At the r2SCAN+D3 level, NaCl-type GdN shows a calculated electronic band gap of 0.00 eV. Experiment gives GdN (Fm-3m) a band gap of 0.95 eV (film, 95 nm, optical absorption).
At the optB86b-vdW level, Ba4Ga4SnSe12 [P-42_1c, tetragonal] shows a V/N of 28.9 Å3/atom. When it is measured, the volume is 28.69 Å³/atom (153 K, diffraction).
According to DFT (LDA), fcc Ir [Fm-3m] has a C33 of 673 GPa, a C44 of 293 GPa and a C66 of 293 GPa. In the lab, it shows a C44 of 256 GPa (fcc, 298 K).
At the DFT (r2SCAN) level, CsInTe2 [C2/c, monoclinic] shows a calculated minimum vertical gap between the valence and conduction bands of 1.87 eV.
At the vdW-DF2 level, B2 RuAl [Pm-3m, cubic] shows a G (polycrystalline average) of 87.9 GPa, a Young's modulus of a randomly oriented polycrystal of 226 GPa, an isotropic Poisson's ratio of 0.286, a C11 of 275 GPa, a C12 of 127 GPa and a C13 of 127 GPa. Experiment gives it a shear modulus of 106 GPa (polycrystal, experimental column of Table 8), a Young's modulus of 267 GPa and a Poisson's ratio of 0.28 (polycrystal, experimental column of Table 8).
At the revPBE level, A15 Zr3Au shows a V/N of 21.4 Å3/atom. When it is measured, the volume is 20.64 Å³/atom (diffraction).
At the RPBE level, hexagonal close-packed Zn shows a unit cell dimension a of 2.675 Å and a lattice constant c of 5.172 Å. Experimentally, it has a = 2.664, c = 4.946 Å (hexagonal).
At the SCAN level, Sc3CrO6 [R-3] shows a spin contribution to the Cr magnetic moment of 2.41 μB.
According to BEEF-vdW, La3S4 [I-43d] has a net magnetization of 0.04 μB per atom.
According to AM05, K2WO4 [C2/m, monoclinic] has a V/N of 18.9 Å3/atom. In experiments on it, the volume is 18.36 Å³/atom (diffraction).
According to DFT (PBEsol), L12 FeNi3 [Pm-3m, cubic] has a V/N of 10.6 Å3/atom. Experiment gives FeNi3 (Pm-3m) a volume of 11.14 Å³/atom (diffraction).
According to DFT (LDA), CsAg5Te3 [P4_2/mnm, tetragonal] has a ΔHf of -0.26 eV atom⁻¹.
At the DFT (PBE) level, LaB4 [P4/mbm, tetragonal] shows a V/N of 11.2 Å3/atom. When it is measured, the volume is 11.21 Å³/atom (diffraction).
According to DFT (PBEsol), Pb4(BO3)2(SO4) [P2_1/c, monoclinic] has a V/N of 14.6 Å3/atom. As measured, Pb4(BO3)2(SO4) (P21/c) has a volume of 14.55 Å³/atom (294 K, diffraction).
At the PBE0 level, type-a KCuF3 shows a spin contribution to the Cu magnetic moment of 0.81 μB. Experiment gives it an ordered moment of 0.49 μB (for Cu).
At the r2SCAN+D4 level, Cs2Hg3I8 [Cm] shows a ΔHf of -0.81 eV atom⁻¹.